Calculated properties

HSEsol gives RhPdBi4 [No. 10] a V/N of 24 A^3/atom. rVV10 gives BiSnIn2Ag [No. 156] a V/N of 29 A^3/atom. LDA predicts that VAg2CuTe4 [No. 111] has a V/N of 27 A^3/atom. PET-OMat-S+D3(BJ) (machine-learned potential) gives antimony selenobromide [No. 160] a V/N of 30 A^3/atom. PET-OMat-S (machine-learned potential) gives AgHf3 [No. 123] a V/N of 21 A^3/atom. r2SCAN predicts that ZnVSc2N [No. 123] has a V/N of 15 A^3/atom. vdW-DF-C09 predicts that Al3PSb2 [No. 119] (-0.5% (110) biaxial strain) has a V/N of 26 A^3/atom. PBEsol gives PdPt4W [No. 47] a V/N of 15 A^3/atom. PET-OMat-S (machine-learned potential) gives hexagonal perovskite Ta4Ba5O15 a V/N of 15 A^3/atom. In the lab, it shows a volume of 14.29 Å³/atom (298 K, diffraction). PET-OMat-S (machine-learned potential) predicts that AlRhF6 [No. 148] has a V/N of 12 A^3/atom. PBE0 predicts that AlAuS2 [No. 5] has a V/N of 23 A^3/atom. WC gives Ca2SbF [No. 59] a V/N of 25 A^3/atom.